First-principles data

Al2InP2N in P3m1 was studied in PET-OMAD-S (machine-learned potential), where its volume equals 19 A^3/atom.
V2ZrHfN4 in P4/mmm was studied in HSEsol, where its largest single-site spin moment (m_max) equals 1.606 μ_B.
In experiments on Mg0.5Zn0.5O (alloy), the band gap is 4.5 eV (film, metastable solid solution). MgZnO2 in P4/mmm (+2.4% biaxial strain in the (110) plane, other dimensions held) was studied in GW (G0W0 from PBE), where its theoretical bandgap energy equals 3.0 eV.
CdZnS2 in R3m was studied in DFT-PBEsol, where its bulk modulus B0 equals 69 GPa.
Measurements on ZnS (F-43m) at ambient pressure find a highest zone-centre phonon of 277 cm⁻¹ (Raman scattering at room temperature). wurtzite zinc monosulfide in P6_3mc (at 7.5 GPa) was studied in PET-OMAD-S (machine-learned potential) (remark: without LO-TO splitting), where its top zone-centre optical mode equals 383 1/cm.
Within DFT-PBEsol, ZnCd2Se3 in I-4m2 is found to have a ΘD (elastic) of 205.3 K.
chalcopyrite NaPN2 (+4.5% biaxial strain in the (001) plane) was studied in HSE06@PBE, where its theoretical min. direct gap equals 6.026 eV.
Within PET-OMAD-S (machine-learned potential), Al4Cu in I4/mmm is found to have a volume of 15 A^3/atom.